Compound  Space group  Case  Functional  Theoretical E_gap [eV]  experiment
trigonal Nb2CSSe  P3m1  -  HSE06+D3(BJ)  0.0  -
ilmenite-type MgGeO3  -  (10-11) facet, 8.2 Å slab  HSE  4.2  bulk MgGeO3 (Pbca): optical gap 5.68 eV (polycrystal, 295 K, diffuse reflectance)
tetragonal Zr4NbGa3  I4/mcm  (101) facet, 9.4 Å slab  r²SCAN  0.0  -
hexagonal Sc3RuCoAlGa3  P-6  -  optPBE-vdW  0.0  -
cubic YAgCuIn  F-43m  (110) facet, 7.1 Å slab  mTASK  0.0  -
Cs4Ga2H8ClF  I4/mmm  -  DD-r2SCANH  3.2  -
KInGe2O6  C2/c  (001) surface, 10.9 Å film  HSE  3.0  -
In2PSb  Cm  (010) surface, 8.8 Å film  HISS+SOC  1.7  -
rhombohedral In5NP2Sb2  R3m  (11-20) facet, 4.2 Å slab  HSEsol  2.1  -
tetragonal TiNbSb  I4mm  -  r²SCAN  0.0  -
MgBi2Te4  R-3m  sheet, 2 layers  HISS  1.5  -
orthorhombic Ca2CdSb2  Pnma  (010) facet, 6.9 Å slab  HISS+SOC  0.7  -
tetragonal TaRhNiZn  I-4m2  -  HISS  0.0  -
Zr2TaFe  -  film with its surfaces parallel to the (110) planes, ~9 Å thick, outermost Fe replaced by Co  HSEsol  0.0  -
orthorhombic ordered Pb4MgTe0.5S2.5Se2  Amm2  -  GW (G0W0 from r2SCAN)  1.0  -
monoclinic Rh5Cu  C2/m  (110) facet, 10.2 Å slab  AM05  0.0  -
CaCo4Sn6  -  (001) film, about 9 Å thick (on the ordered crystal's own axes), with Pb for the outermost Sn  LDA  0.0  -
Sc6RuTeSe  P-6  -  WC  0.0  -
ZrAuIn  -  film with its surfaces parallel to the (10-10) planes, about 12 Å thick, orientation given in the ordered crystal's axes, with copper in place of the outermost gold  HSE  0.0  -
tetragonal SrIrBN  P4/nmm  (100) facet, 16.9 Å slab  HSE12  0.0  -
Fe3AlGe  -  film with its surfaces parallel to the (10-11) planes, film thickness ~8 Å, plane indexed on the ordered lattice  HSE  0.0  -
V2W  P-3m1  (10-10) surface, 14.7 Å film  HSEsol  0.0  -
AuAsTe  Pca21  -  HISS  0.8  -
tetragonal Mg4PtCu  I422  (100) facet, 6.4 Å slab  GGA-PBEsol  0.0  -